Computed values

Calculations on monoclinic La4IrO7 (C2/m) (at 6 GPa) with r2SCAN yield a lattice parameter along the a axis of 13.47 Å, a cell parameter along the b axis of 3.918 Å, a lattice parameter c of 9.274 Å, a mass per unit volume of 8.023 g/cc, a mean nearest-neighbour distance of 2.201 Å and a shortest bond length from O to its first coordination sphere of 1.959 Å. With r2SCAN, we obtain for tetragonal Co4PtAl5 (P4/mmm) a lattice parameter along the a axis of 2.805 Å, a lattice parameter c of 15.10 Å, a mass per unit volume of 7.908 g/cc, a mean nearest-neighbour distance of 2.471 Å, a shortest bond length from Pt to its first coordination sphere of 2.681 Å and a maximum distance from Pt to its first-shell neighbors of 2.805 Å. Calculations on tetragonal In2GeTe (I-42d) with r2SCAN yield a lattice parameter along the a axis of 6.395 Å, a lattice parameter c of 12.82 Å, a mass per unit volume of 5.447 g/cc and a mean nearest-neighbour distance of 2.699 Å. Calculations on FeCuC5N6O (I4mm) with r2SCAN yield a lattice parameter along the a axis of 7.085 Å, a lattice parameter c of 10.89 Å, a mass per unit volume of 1.697 g/cc, a mean nearest-neighbour distance of 1.250 Å, a shortest bond length from Fe to its first coordination sphere of 1.649 Å and a maximum distance from Fe to its first-shell neighbors of 1.649 Å. With r2SCAN, we obtain for monoclinic La2Au2CuPt3 (Cm) (-1.2% biaxial strain in the (001) plane) a lattice parameter along the a axis of 10.71 Å, a cell parameter along the b axis of 4.295 Å, a lattice parameter c of 7.064 Å, a mass per unit volume of 13.50 g/cc, a mean nearest-neighbour distance of 2.718 Å and a shortest bond length from Pt to its first coordination sphere of 2.512 Å. With r2SCAN, we obtain for orthorhombic Ca2Pt2Al (Immm) a lattice parameter along the a axis of 4.127 Å, a cell parameter along the b axis of 5.706 Å, a lattice parameter c of 9.038 Å, a mass per unit volume of 7.760 g/cc, a mean nearest-neighbour distance of 2.736 Å and a shortest bond length from Al to its first coordination sphere of 2.517 Å. With r2SCAN, we obtain for monoclinic Y2C3N6 (C2/m) (-2.4% biaxial strain in the (001) plane) a lattice parameter along the a axis of 13.95 Å, a cell parameter along the b axis of 3.684 Å, a lattice parameter c of 5.264 Å, a mass per unit volume of 3.672 g/cc, a mean nearest-neighbour distance of 1.424 Å and a shortest bond length from C to its first coordination sphere of 1.207 Å. With r2SCAN, we obtain for Au3Cu2 (P-3m1) (+2.4% uniaxial strain along [11-20]) a lattice parameter along the a axis of 4.209 Å, a lattice parameter c of 5.237 Å, a mass per unit volume of 14.53 g/cc, a mean nearest-neighbour distance of 2.591 Å, a shortest bond length from Au to its first coordination sphere of 2.590 Å and a maximum distance from Au to its first-shell neighbors of 3.131 Å. Calculations on triclinic Rb4AuI2Cl (P-1) with r2SCAN yield a lattice parameter along the a axis of 10.05 Å, a cell parameter along the b axis of 10.07 Å, a lattice parameter c of 10.08 Å, a mass per unit volume of 3.806 g/cc and a mean nearest-neighbour distance of 3.495 Å. Calculations on rhombohedral In3Ga3PAs5 (R3) (+0.5% uniaxial strain along [0001]) with r2SCAN yield a lattice parameter along the a axis of 7.135 Å, a lattice parameter c of 20.58 Å, a mass per unit volume of 5.267 g/cc, a mean nearest-neighbour distance of 2.496 Å, a shortest bond length from P to its first coordination sphere of 2.440 Å and a maximum distance from P to its first-shell neighbors of 2.588 Å. Calculations on orthorhombic ScAgHfSe4 (Imma) with r2SCAN yield a lattice parameter along the a axis of 7.863 Å, a cell parameter along the b axis of 7.950 Å, a lattice parameter c of 11.21 Å, a mass per unit volume of 6.132 g/cc and a mean nearest-neighbour distance of 2.624 Å. Calculations on rhombohedral PbZnTe2 (R3m) with HSE06+D3 yield a lattice parameter along the a axis of 4.350 Å, a lattice parameter c of 25.73 Å, a mass per unit volume of 6.235 g/cc, a mean nearest-neighbour distance of 2.772 Å, a shortest bond length from Zn to its first coordination sphere of 2.575 Å and a maximum distance from Zn to its first-shell neighbors of 2.960 Å. With r2SCAN, we obtain for tetragonal Pt8Cu (I4/mmm) a lattice parameter along the a axis of 8.289 Å, a lattice parameter c of 3.907 Å, a mass per unit volume of 20.09 g/cc and a mean nearest-neighbour distance of 2.714 Å. Calculations on Mo2V2STe7 (P3m1) (-0.5% uniaxial strain along [0001]) with rev-vdW-DF2 yield a lattice parameter along the a axis of 3.509 Å, a lattice parameter c of 27.10 Å, a mass per unit volume of 7.006 g/cc, a mean nearest-neighbour distance of 2.660 Å, a shortest bond length from Mo to its first coordination sphere of 2.723 Å and a maximum distance from Mo to its first-shell neighbors of 2.728 Å. With HSE06+D3, we obtain for monoclinic Hf2PtSe3Te3 (Cm) (-0.8% uniaxial strain along [100]) a lattice parameter along the a axis of 14.52 Å, a cell parameter along the b axis of 3.850 Å, a lattice parameter c of 8.920 Å, a mass per unit volume of 8.181 g/cc, a mean nearest-neighbour distance of 2.633 Å and a shortest bond length from Pt to its first coordination sphere of 2.521 Å. Calculations on monoclinic C22H14N2O2S (C2/c) (-0.8% biaxial strain in the (100) plane) with r2SCAN+D3(BJ) yield a lattice parameter along the a axis of 19.14 Å, a cell parameter along the b axis of 10.82 Å, a lattice parameter c of 8.346 Å, a mass per unit volume of 1.478 g/cc, a mean nearest-neighbour distance of 1.175 Å and a shortest bond length from O to its first coordination sphere of 1.434 Å. Experimentally, C22H14N2O2S (C2/c) has a = 19.249, b = 11.102, c = 8.547 Å (single crystal, 293.1 K, single-crystal X-ray diffraction, on the paper's own axes). Calculations on triclinic C4H8N10O8 (P-1) (+1.5% biaxial strain in the (001) plane) with r2SCAN+D3(BJ) yield a lattice parameter along the a axis of 5.845 Å, a cell parameter along the b axis of 7.402 Å, a lattice parameter c of 8.039 Å, a mass per unit volume of 1.874 g/cc, a mean nearest-neighbour distance of 1.198 Å and a shortest bond length from H to its first coordination sphere of 1.020 Å. Measurements on C4H8N10O8 (P-1) find a = 5.769, b = 7.321, c = 8.406 Å (single crystal, 296 K, single-crystal X-ray diffraction, on the paper's own axes). Calculations on cubic ZrMn4In (F-43m) (spins up-up-down-down) with PBEsol yield a lattice parameter along the a axis of 6.904 Å, a mass per unit volume of 8.596 g/cc and a mean nearest-neighbour distance of 2.553 Å. Calculations on hexagonal MnCoSn2 (P6/mmm) (spins parallel) with PBEsol yield a lattice parameter along the a axis of 5.269 Å, a lattice parameter c of 8.553 Å, a mass per unit volume of 8.512 g/cc and a mean nearest-neighbour distance of 2.599 Å. With r2SCAN, we obtain for orthorhombic Ni3HgAlGa (Pmmm) (-0.5% biaxial strain in the (001) plane) a lattice parameter along the a axis of 2.921 Å, a cell parameter along the b axis of 5.724 Å, a lattice parameter c of 9.282 Å, a mass per unit volume of 10.13 g/cc, a mean nearest-neighbour distance of 2.499 Å and a shortest bond length from Ga to its first coordination sphere of 2.428 Å. Calculations on monoclinic RaN2 (C2/c) with r2SCAN yield a lattice parameter along the a axis of 7.351 Å, a cell parameter along the b axis of 4.521 Å, a lattice parameter c of 7.538 Å, a mass per unit volume of 6.972 g/cc, a mean nearest-neighbour distance of 1.733 Å and an interaxial angle β in the conventional cell of 105.0 degrees. Calculations on orthorhombic Ga2TaSbO8 (Cmmm) (at 6 GPa) with r2SCAN yield a lattice parameter along the a axis of 6.376 Å, a cell parameter along the b axis of 6.524 Å, a lattice parameter c of 6.106 Å, a mass per unit volume of 7.455 g/cc and a mean nearest-neighbour distance of 1.960 Å. Calculations on orthorhombic Ta3W2Mo3 (Imm2) (+1% biaxial strain in the (010) plane) with r2SCAN yield a lattice parameter along the a axis of 3.234 Å, a cell parameter along the b axis of 4.522 Å, a lattice parameter c of 18.27 Å, a mass per unit volume of 14.89 g/cc, a mean nearest-neighbour distance of 2.752 Å and a shortest bond length from W to its first coordination sphere of 2.714 Å. With HSE06+D3, we obtain for orthorhombic GeClF3 (Cmc21) (at 4 GPa) a lattice parameter along the a axis of 6.886 Å, a cell parameter along the b axis of 9.869 Å, a lattice parameter c of 4.603 Å, a mass per unit volume of 3.505 g/cc, a mean nearest-neighbour distance of 1.766 Å and an avg. NN distance at the Ge site (3 neighbors) of 1.698 Å. With r2SCAN, we obtain for cubic Sr2AuSb (Fm-3m) a lattice parameter along the a axis of 7.890 Å, a mass per unit volume of 6.681 g/cc and a mean nearest-neighbour distance of 3.416 Å. With r2SCAN, we obtain for MoSi2-type Cr2Al a lattice parameter along the a axis of 2.929 Å, a lattice parameter c of 8.637 Å, a mass per unit volume of 5.870 g/cc, a mean nearest-neighbour distance of 2.443 Å, a shortest bond length from Cr to its first coordination sphere of 2.356 Å and a maximum distance from Cr to its first-shell neighbors of 2.356 Å. As measured, Cr2Al (I4/mmm) has a = 3.004, c = 8.647 Å (C48 type) and a density of 5.633 g/cm³ (X-ray). Calculations on orthorhombic Si2CSn (Pmm2) with r2SCAN (remark: doubtful) yield a lattice parameter along the a axis of 3.982 Å, a lattice parameter c of 7.617 Å and a shortest bond length from C to its first coordination sphere of 1.924 Å. With PBEsol, we obtain for tetragonal LaMnGe (P4/nmm) (-1% uniaxial strain along [001]) a lattice parameter along the a axis of 4.079 Å, a lattice parameter c of 7.339 Å, a mass per unit volume of 7.247 g/cc, a mean nearest-neighbour distance of 2.661 Å, a shortest bond length from Mn to its first coordination sphere of 2.468 Å and a maximum distance from Mn to its first-shell neighbors of 2.468 Å. Measurements on unstrained LaMnGe (P4/nmm) find a = 4.254 Å. With PBEsol, we obtain for tetragonal BaLaMn2S5 (P4/mmm) (at 4 GPa) a lattice parameter along the a axis of 4.577 Å, a lattice parameter c of 8.445 Å, a mass per unit volume of 5.129 g/cc, a mean nearest-neighbour distance of 2.449 Å, a shortest bond length from S to its first coordination sphere of 2.238 Å and a maximum distance from S to its first-shell neighbors of 2.298 Å. Calculations on hexagonal Zr5Sb4 (P63/mcm) with r2SCAN yield a lattice parameter along the a axis of 8.816 Å, a lattice parameter c of 5.958 Å, a mass per unit volume of 7.811 g/cc, a mean nearest-neighbour distance of 2.913 Å, a shortest bond length from Zr to its first coordination sphere of 2.885 Å and a maximum distance from Zr to its first-shell neighbors of 3.132 Å. With r2SCAN, we obtain for monoclinic La2CuP2O (C2/m) (-1% biaxial strain in the (001) plane) a lattice parameter along the a axis of 14.96 Å, a cell parameter along the b axis of 4.111 Å, a lattice parameter c of 10.02 Å, a mass per unit volume of 5.841 g/cc, a mean nearest-neighbour distance of 2.326 Å and a shortest bond length from P to its first coordination sphere of 2.214 Å. Calculations on trigonal HgTe (P3221) (-1.2% uniaxial strain along [0001]) with HSE06 yield a lattice parameter along the a axis of 4.744 Å, a lattice parameter c of 10.22 Å, a mass per unit volume of 8.208 g/cc, a mean nearest-neighbour distance of 2.699 Å, a shortest bond length from Hg to its first coordination sphere of 2.699 Å and a maximum distance from Hg to its first-shell neighbors of 2.699 Å. Experimentally, unstrained HgTe (F-43m) has a density of 8.17 g/cm³.